First-principles data

hexagonal Fe3 Ge1 Te2 (P6₃/mmc) | r²SCAN+rVV10 | mean atomic volume: 19 Å³/atom
monoclinic La4 Na1 Ni1 O8 (C2/m) | r²SCAN+U | mean atomic volume: 14 Å³/atom
orthorhombic Co1 H1 O2 (Pnnm), spin polarization neglected | r²SCAN+U | mean atomic volume: 7 Å³/atom; vs experimental value: Co1 H1 O2 (P63/mmc): volume 7.77 Å³/atom (diffraction)
trigonal Ba1 Ca2 N2 (P3̄m1) | r²SCANh | mean atomic volume: 20 Å³/atom
orthorhombic Al5 Ta2 W8 (Cmmm) | PBE | mean atomic volume: 16 Å³/atom
hexagonal Co3 In1 Pb1 Sn1 (P6/mmm) | r2SCAN | mean atomic volume: 18 Å³/atom
monoclinic LiMnO₂ | r²SCAN+U+rVV10 | mean atomic volume: 9 Å³/atom; vs experimental value: LiMnO2 (Pmmn): volume 9.23 Å³/atom (diffraction)
tetragonal Ba3 Mo2 N2 O5 (I4/mmm) | r2SCAN | mean atomic volume: 15 Å³/atom
anti-Ruddlesden–Popper Ca4As2O (I4/mmm), no spin | r2SCAN | mean atomic volume: 23 Å³/atom
monoclinic B4 Mn3 Mo1 (Pm) | PBE | mean atomic volume: 9 Å³/atom
monoclinic Au1 Cl2 Na1 (C2/m) | r²SCAN+rVV10 | mean atomic volume: 25 Å³/atom
orthorhombic Ir1 O4 V1 (Pnc2) | r²SCAN+rVV10 | mean atomic volume: 10 Å³/atom
Na4Li6Cr5F24 (I41/a) | r²SCAN+U | mean atomic volume: 11 Å³/atom
orthorhombic Co1 Sc3 (Cmcm) | PBE | mean atomic volume: 20 Å³/atom
trigonal Ag1 La1 Te2 (P3̄m1) | r2SCAN | mean atomic volume: 32 Å³/atom
Si5N2Te2Cl10 (P1) | r²SCAN+D4 | mean atomic volume: 30 Å³/atom